We ran HSE on Rb2KCu3Sb2 (R-3m) and found that its theoretical energy gap is 1.9 eV.

We ran HSE on NaLiRaSnSe4 (I-4) (-2.4% biaxial strain in the (001) plane) and found that its theoretical energy gap is 3.0 eV.

We ran GGA-PBEsol on Zn2AuGaSe4 (Amm2) and found that its theoretical energy gap is 0.0 eV.

We ran WC on YPd2Zn (Pmma) and found that its theoretical energy gap is 0.0 eV.

When ordered Mg0.5Hg0.5GeP2 (I-4) (-2.4% [001] uniaxial strain) is calculated with r²SCAN, the theoretical energy gap is 1.3 eV.

When CoPtAuAgSn4 (Cm) is calculated with optB88-vdW, the theoretical energy gap is 0.0 eV.

When AlGeTe3 (P-31m) is calculated with LDA, the theoretical energy gap is 0.9 eV.

When Tl4IrS4 (C2/m) is calculated with HSE (remark: doubtful: a missing or small moment may come from starting with too little spin, or none), the theoretical energy gap is 0.0 eV.

When NiAgBi4 (P4/mmm) is calculated with HSE, the theoretical energy gap is 0.0 eV.

When Zr3Pt2NiGe3 (P3m1) is calculated with HSE, the theoretical energy gap is 1.2 eV.

When GeI3 (R-3) (-3% biaxial strain parallel to (10-10)) is calculated with evGW0@r2SCAN, the theoretical energy gap is 4.0 eV.

When Ca3PClBr2 (P4/mmm) is calculated with HLE16, the theoretical energy gap is 2.3 eV.

We ran GGA-PBEsol on Y3ScO6 (R-3) (+2.25% biaxial strain parallel to (10-10)) and found that its theoretical energy gap is 4.3 eV.

When Ti2BiSb3 (Fmm2) (+1% biaxial (001) strain at constant perpendicular cell length) is calculated with HSE, the theoretical energy gap is 0.0 eV.

We ran r²SCAN on ordered CsLaTe0.5Se1.5 (P3m1) and found that its theoretical energy gap is 2.0 eV.

We ran HSE on Cd3STe2 (Imm2) (-1% biaxial strain in the (001) plane) and found that its theoretical energy gap is 1.1 eV.

When Al7As3Sb4 (R3) is calculated with HSE, the theoretical energy gap is 1.8 eV.

We ran GGA-PBEsol on C11b Cr2Al (-2% [100] uniaxial strain) and found that its theoretical energy gap is 0.0 eV.

We ran sX-LDA on HfMo2S8 (P-3m1) and found that its theoretical energy gap is 0.9 eV.

When unstrained Bi2OS2 (tetragonal layered, CeOBiS2 type, P4/nmm) is measured, the band gap is 0.99 eV (powder, diffuse reflectance). We ran HSE06+D3 on Bi2OS2 (P4/nmm) (-2.25% biaxial (001) strain at constant perpendicular cell length) and found that its theoretical energy gap is 1.3 eV.

We ran HISS on FeCoSi (Pnma) (-1.2% biaxial strain parallel to (010)) and found that its theoretical energy gap is 0.0 eV.

When Mg3Ga2P4 (C2/c) (P = 6 GPa) is calculated with HSE, the theoretical energy gap is 1.2 eV.

We ran GGA-PBEsol on Mn2Ga3 (P4/m) (no spin) and found that its theoretical energy gap is 0.0 eV.

When ordered MoTa0.5Nb0.5As3 (Cm) (P = 6 GPa) is calculated with HISS, the theoretical energy gap is 0.0 eV.